LaB$_{12}$(001) in Fm$\bar{3}$m, film thickness 7.6 Å by PBE+D3 → WF 4.74 eV
graphite (C) in P6$_3$/mmc, 2D sheet, 3L by LDA → WF 4.51 eV; vs measured: C (graphene, P63/mmc): work function = 4.34 eV (monolayer, film)
rock-salt LaAs(001), film thickness 9.3 Å by PBE → WF 3.68 eV
Li, (11$\bar{2}$0) slab, roughly 8 Å in thickness, outermost Li sites occupied by Y by PBE → WF 3.10 eV
PtSnNb$_2$S$_8$, 2D sheet by PBE → WF 5.55 eV
NiFeB, (010) slab, t$_{film}$ ≈ 8 Å, surface ∥ parent {100}_tet, Pd replacing the outermost Fe by PBEsol → WF 4.53 eV
FeB-type LaSi(010) in Pnma, film thickness 10.0 Å by r2SCAN → WF 2.91 eV
HfCoNiSi2 in P4/nmm, (100) surface, 7.4 Å film by r2SCAN → WF 4.64 eV